DFT-LDA run on Ag2WS4 (silver tetrathiotungstate) in I-42m, tetragonal finished: calculated energy band gap = 1.06 eV
DFT (PBEsol) run on HfNbTi2C4 in Pmm2 finished: formation energy per atom = -0.87 eV/atom
DFT (r2SCAN) run on CdZnSi2SbP3 in P1 finished: volume per atom = 22.0 Å³ per atom
DFT (PBEsol) run on RbMg3ZnPAs2 in Pmm2, orthorhombic finished: average electron effective mass = 0.22 m₀
SevenNet-l3i5 (machine-learned potential) run on Cd5OS4 in I-4m2, tetragonal finished: Hill-averaged shear modulus G_H = 15.13 GPa, E_VRH = 41.78 GPa, elastic tensor component C11 = 85.41 GPa, elastic tensor component C12 = 38.71 GPa, elastic tensor component C13 = 52.40 GPa, elastic tensor component C33 = 69.07 GPa
DFT (r2SCAN) run on CaGa2SiN4 in I-42m, tetragonal, at p = 6 GPa finished: volume per atom = 11.2 Å³ per atom
DFT-LDA run on HfZrCN in P4/mmm, tetragonal (remark: without LO-TO splitting) finished: ω_max(Γ) = 562 cm^-1
DFT (r2SCAN) run on Li2MgBr3Cl in Amm2, orthorhombic finished: mean high-frequency relative permittivity = 3.037, directionally averaged long-wavelength refractive index = 1.743
PET-MAD-S 1.6 (machine-learned potential) run on Sn3Ge5 in Cm, monoclinic finished: mixing energy relative to Ge and Sn in the P63/mmc structure = 35.59 meV per atom
DFT (r2SCAN) run on IrRh3 in Pm-3m, cubic finished: electron-phonon coupling constant λ = 0.437, electronic mean free path ℓ at 300 K = 6.695 nm
r2SCAN+D3(BJ) run on Tl2Ga2STe3 in P3m1, trigonal finished: compression modulus = 24 GPa
DFT (r2SCAN) run on Sr2Cu2MgO2S2 in I4/mmm, tetragonal finished: formation energy per atom = -1.93 eV/atom
rev-vdW-DF2 run on 1T-niobium(IV) telluride, uniaxial strain ε = -1.5% along [1-100] (remark: without LO-TO splitting) finished: ω_max(Γ) = 254 cm^-1; vs experimental value: unstrained NbTe2 (monoclinic distorted 1T, C2/m): highest zone-centre phonon = 254.1 cm⁻¹ (Raman spectroscopy)
rigid-ion Morse (force field) run on ilmenite-type magnesium metasilicate, +6.75% shear, axes [11-20] and [0001] (remark: without LO-TO splitting) finished: ω_max(Γ) = 930 cm^-1; vs experimental value: unstrained MgSiO3 (R-3): highest zone-centre phonon = 802 cm⁻¹ (powder, 293 K, Raman spectroscopy)
hybrid DFT (HSE06) run on SnGe6S3Te4 in Cm, monoclinic finished: calculated energy band gap = 0.44 eV
hybrid DFT (HSE06) run on MoW3O12 in Pm, monoclinic (remark: doubtful: two programs disagree under PBEsol) finished: distance from W to its farthest first-shell neighbor = 2.187 Å
DFT-LDA run on Hf5Hg in P4/mmm, tetragonal finished: volume per atom = 20.5 Å³ per atom
hybrid DFT (HSE06) run on Y2Se3 (diyttrium triselenide) in R-3c, rhombohedral, in the unit cell of Sc2Se3 (remark: without LO-TO splitting) finished: ω_max(Γ) = 274 cm^-1
rSCAN run on NaIrSe2 in P-3m1, trigonal finished: calculated direct gap E_g,dir = 1.267 eV
DD-r2SCANH run on CaZnPH in R-3m, rhombohedral finished: calculated energy band gap = 1.57 eV
hybrid DFT (HSE06) run on Nb2Mo2CN2 in Imm2, orthorhombic finished: formation energy per atom = -0.57 eV/atom
MS-B86bl run on Pb5C4Ge in I-4m2, tetragonal finished: DOS within ~0.2 eV of E_F = 0.132 states/eV per atom
DFT (r2SCAN) run on MgNbCuNi in F-43m, cubic finished: formation energy per atom = -0.04 eV/atom
DD-r2SCANH run on CuBiW2O8 in P1, +1% biaxial strain in the (001) plane finished: calculated energy band gap = 2.50 eV; vs experimental value: unstrained CuBiW2O8 (P1): band gap = 1.8 eV (powder, UV-visible absorption)